Simulation summary

According to PBEsol, θ-Ni2Si (P63/mmc) has a V/N of 10.6 Å^3/atom. In experiments on Ni2Si (P63/mmc), the volume is 10.51 Å³/atom (diffraction). At the LDA level, half-Heusler TaFeSb shows a ΔH$_f$ of -0.40 eV per atom.